Simulation summary

formula & symmetry & system & method & volume per atom [Å3/atom] & experiment \\
\hline
Cd2MgHg2ZnS6 & Cm & - & GAM & 25.5 & - \\
trigonal SbS & P-3m1, #164 & - & vdW-DF-C09 & 25.0 & - \\
rhombohedral Hf₃N₄ & R-3m, #166 & - & DFT (LDA) & 11.4 & Hf3N4 (I-43d): volume = 10.75 Å³/atom (diffraction) \\
tetragonal BaSr₃Ni₄Si₄ & I4mm, #107 & +0.75% biaxial strain in the (100) plane & r2SCAN+SOC & 24.7 & - \\
trigonal CdZnSeTe & P3m1, #156 & - & DFT-PBEsol & 28.0 & - \\
AlZn2SbSO5 & P1 & - & DFT-r2SCAN & 11.9 & - \\
cubic PtSi & Pm-3m, #221 & - & DFT-r2SCAN & 14.3 & PtSi (Pnma): volume = 14.95 Å³/atom (diffraction) \\
monoclinic Tl₃In₂Cl₂Br₃ & Cm, #8 & -1.2% biaxial strain in the (001) plane & DFT-r2SCAN & 35.0 & - \\